hafnium(IV) silicate (HfSiO₄) (space group I4₁md, No. 109), with the lattice vectors of GeSiO₄ / LDA (remark: without LO-TO splitting) / highest Γ-point phonon frequency: 1132 cm-1 [observed: unstrained HfSiO4 (I41/amd): highest zone-centre phonon = 1018 cm⁻¹ (Raman spectroscopy)]
AgAl (space group Pmmn, No. 59), (010) in-plane biaxial strain of +1.2% / PBE (remark: without LO-TO splitting) / highest Γ-point phonon frequency: 271 cm-1
In₃GaP₄ (space group Amm2, No. 38), [100], [010] shear strain component = +3.38% / PBE (remark: without LO-TO splitting) / highest Γ-point phonon frequency: 327 cm-1
CoPt (space group Pm-3m) / MACE-MPA-0 (machine-learned potential) (remark: without LO-TO splitting) / highest Γ-point phonon frequency: 173 cm-1
SiGe (space group P3m1), at 1 GPa / PBEsol (remark: without LO-TO splitting) / highest Γ-point phonon frequency: 482 cm-1 [observed: Si0.5Ge0.5 (diamond-type random alloy, Fd-3m): highest zone-centre phonon = 490 cm⁻¹ (film, 300 K, Raman scattering)]
Ge3Si3N8 (space group P-6), -1% biaxial strain in the (0001) plane / PET-OMAD-S (machine-learned potential) (remark: without LO-TO splitting) / highest Γ-point phonon frequency: 991 cm-1
MgZnO₂ (space group Pmn2₁, No. 31) / PBE (remark: without LO-TO splitting) / highest Γ-point phonon frequency: 599 cm-1
perovskite KNiF3 (space group Pm-3m), +1.6% biaxial strain in the (001) plane / PBE (remark: doubtful; without LO-TO splitting) / highest Γ-point phonon frequency: 442 cm-1 [observed: unstrained KNiF3 (Pm-3m): highest zone-centre phonon = 447.5 cm⁻¹ (infrared reflectivity fit)]
B₄P₂AsSb (space group Pmm2, No. 25), +2% [001] uniaxial strain / PBEsol (remark: without LO-TO splitting) / highest Γ-point phonon frequency: 724 cm-1
TiTa (space group Cmmm, No. 65), +2.4% [100] uniaxial strain / PBE (remark: without LO-TO splitting) / highest Γ-point phonon frequency: 176 cm-1
diamond cubic Si (space group Fd-3m) / PBE (remark: without LO-TO splitting) / highest Γ-point phonon frequency: 503 cm-1 [observed: highest zone-centre phonon = 520 cm⁻¹ (diamond cubic, single crystal, micro-Raman)]
niobium(IV) sulfide (NbS₂), sheet / GFN1-xTB (tight binding) (remark: without LO-TO splitting) / highest Γ-point phonon frequency: 349 cm-1
Hf₂AlB₂ (space group Cmmm, No. 65) / SevenNet-l3i5 (machine-learned potential) (remark: without LO-TO splitting) / highest Γ-point phonon frequency: 884 cm-1
rocksalt barium monosulfide / PBEsol (remark: without LO-TO splitting) / highest Γ-point phonon frequency: 147 cm-1 [observed: highest zone-centre phonon = 150 cm⁻¹ (infrared reflection TO mode)]
half-Heusler titanium nickel stannide, (001) in-plane biaxial strain of +1.5% / SevenNet-0+D3(BJ) (machine-learned potential) (remark: without LO-TO splitting) / highest Γ-point phonon frequency: 216 cm-1 [observed: unstrained TiNiSn (F-43m): highest zone-centre phonon = 255 cm⁻¹ (Raman spectroscopy)]
MgZnF4 (space group Cmmm), -1.6% uniaxial strain along [010] / LDA (remark: without LO-TO splitting) / highest Γ-point phonon frequency: 545 cm-1
InGa₄P₂As₃ (space group R3m, No. 160) / PET-MAD-S 1.6 (machine-learned potential) (remark: without LO-TO splitting) / highest Γ-point phonon frequency: 367 cm-1
BeZn₃S₄ (space group P3m1, No. 156) / PBE (remark: doubtful; without LO-TO splitting) / highest Γ-point phonon frequency: 653 cm-1
zinc-blende HgSe (space group F-43m), +1.5% biaxial strain in the (001) plane / PET-OMAD-S (machine-learned potential) (remark: without LO-TO splitting) / highest Γ-point phonon frequency: 125 cm-1 [observed: unstrained HgSe (F-43m): highest zone-centre phonon = 133 cm⁻¹ (90 K, Raman scattering)]
MgSiCSe (space group R3m) / MACE-MPA-0 (machine-learned potential) (remark: without LO-TO splitting) / highest Γ-point phonon frequency: 764 cm-1
SrCaZrCrO₆ (space group Pmmm, No. 47) / CHGNet 0.3.0 (machine-learned potential) (remark: without LO-TO splitting) / highest Γ-point phonon frequency: 850 cm-1
PbSnS₂ (space group R3̄m, No. 166) / PBEsol (remark: without LO-TO splitting) / highest Γ-point phonon frequency: 228 cm-1
1T-hafnium(IV) sulfide, [11̄00], [112̄0] shear strain component = +3.38% / PBE+D3(BJ) (remark: without LO-TO splitting) / highest Γ-point phonon frequency: 334 cm-1 [observed: unstrained HfS2 (1T, P-3m1): highest zone-centre phonon = 337.4 cm⁻¹ (single crystal, 300 K, Raman scattering)]
Li₂AuP (space group P6₃/mmc, No. 194), (0001) in-plane biaxial strain of +2.4% / r²SCAN (remark: without LO-TO splitting) / highest Γ-point phonon frequency: 436 cm-1